Computed values

crystal  space group  system  expt.  functional  atomic volume [Å^3/atom]
BaIn$_{2}$SbP  P6$_{3}$mc  -  -  MACE-MPA-0 (machine-learned potential)  33.0
Sc$_{3}$C$_{2}$F  P-3m1  P3m1 chemical order, 33% hetero-pairs  -  PBEsol  12.9
strontium dioxide  Cmmm  under 4 GPa  SrO2 (I4/mmm) at ambient pressure: volume 13.76 Å³/atom (diffraction)  LDA  12.8
Ba$_{2}$Pb intermetallic  Pnma  -  -  PBE  46.4